First-principles data

| compound | symmetry | system | functional | atomic volume [Å³/atom] | expt. |
|---|---|---|---|---|---|
| A15 vanadium-gallium | - | - | PET-OMat-S (machine-learned potential) | 14 | - |
| TiTaW2 | P-3m1, no. 164 | under uniaxial strain of -1% in the [11-20] direction | EAM (force field) | 17 | - |
| pre-perovskite lead titanium oxide | I4/m, no. 87 | - | PBE | 15 | volume = 14.65 Å³/atom (293 K, diffraction) |
| ordered Ge0.5Sn0.5O2 | P2_1, no. 4 | - | PBE | 17 | - |
| MnP-type PtGe | Pnma | -2.4% biaxial strain in the (001) plane | MACE-MPA-0 (machine-learned potential) | 16 | unstrained PtGe (Pnma): volume = 16.14 Å³/atom (diffraction) |
| titanic chloride | P2/c, no. 13 | -0.8% (001) biaxial strain | PBE+D3(BJ) | 25 | unstrained TiCl4 (P21/c): volume = 29.62 Å³/atom (150 K, diffraction) |
| SnGeSeTe | R3m, no. 160 | - | MACE-MPA-0 (machine-learned potential) | 29 | - |
| ordered GeS0.25Se0.75 | P4/mmm, no. 123 | - | LDA | 21 | - |